DFT results

LaPdAs in Cmcm by HSE06 hybrid DFT => mean atomic volume 22 Å^3/atom
Pb2Si7Ge in Cm by PET-OMAD-S (machine-learned potential) => mean atomic volume 23 Å^3/atom
RhZnBi₄ in P4/mmm by r²SCAN+SOC => mean atomic volume 27 Å^3/atom
La₂Cu₂Ga in P4/mbm by DFT (PBEsol) => mean atomic volume 22 Å^3/atom
Hf₃Pt in Pm-3n by MACE-MPA-0 (machine-learned potential) => mean atomic volume 20 Å^3/atom
LuCrO4 in I41/amd by r2SCAN meta-GGA => mean atomic volume 13 Å^3/atom [measured: volume = 12.76 Å³/atom (diffraction)]
Ni₄Si in I4/m by r²SCAN+rVV10 => mean atomic volume 10 Å^3/atom
Rh₆CuAl₅ in Cmmm by r2SCAN meta-GGA => mean atomic volume 13 Å^3/atom
La2Au4Zn2AlGa in C222 by optB88-vdW (remark: doubtful: it relaxed to a cell whose proportions differ from the given one's by over 8%) => mean atomic volume 21 Å^3/atom
NaAuC₂ in P4/mmm by HSE06 hybrid DFT => mean atomic volume 19 Å^3/atom
Ag₅F₄Br in I4/m by PET-MAD-S 1.6 (machine-learned potential) => mean atomic volume 16 Å^3/atom
MoNbSe₄ in Pmma by BEEF-vdW => mean atomic volume 23 Å^3/atom
Ni₃Cu₂Ga in C2/m by SevenNet-l3i5 (machine-learned potential) (remark: doubtful) => mean atomic volume 11 Å^3/atom
Co3PtNi2Cu2Al8 in I4mm by MACE-MPA-0 (machine-learned potential) => mean atomic volume 12 Å^3/atom
Ac₄SiGeI₄ in P2/m by rev-vdW-DF2 => mean atomic volume 41 Å^3/atom
NaH3O2 in Pbca by CHGNet 0.3.0+D3(BJ) (machine-learned potential) => mean atomic volume 9 Å^3/atom
Ru4Ni3 in C2/m by DFT (PBEsol) => mean atomic volume 12 Å^3/atom
VCr₇Fe in Fmm2 by DFT (PBEsol) => mean atomic volume 11 Å^3/atom
BaHfF₆ in Cmme by r2SCAN meta-GGA (remark: doubtful: two programs disagree under PBEsol) => mean atomic volume 15 Å^3/atom
Zr₄Pd₂BiSb₅ in I-42m by PET-OMat-S (machine-learned potential) => mean atomic volume 23 Å^3/atom
Mg2HfFeRh4 in P4/mmm by DFT (PBEsol) => mean atomic volume 15 Å^3/atom
La₂YMn₄Sn₄ in Immm by PET-OMat-S (machine-learned potential) (remark: not the ground state) => mean atomic volume 23 Å^3/atom
NaRuPb₂O₆ in P2₁/c by DFT (PBEsol) (remark: doubtful) => mean atomic volume 13 Å^3/atom
AlBPSb in P3m1 by HSE06 hybrid DFT => mean atomic volume 19 Å^3/atom